DFT results

Ta3N5 (Cmcm), +0.8% biaxial strain in the (001) plane / DFT-PBE / volume 13.2 Å³/atom [observed: unstrained Ta3N5 (Cmcm): volume 12.82 Å³/atom (diffraction)]
Ga3PSb2 (Imm2, No. 44) / DFT (LDA) / calculated smallest direct gap 0.171 eV
Mg2SSe (P-4m2, No. 115) / GW (G0W0 from PBEsol) / calculated smallest direct gap 4.192 eV
Ti2Nb2VN5 (I4mm, No. 107), +1% biaxial strain parallel to (100) / PET-OMat-S (machine-learned potential) / volume 10.3 Å³/atom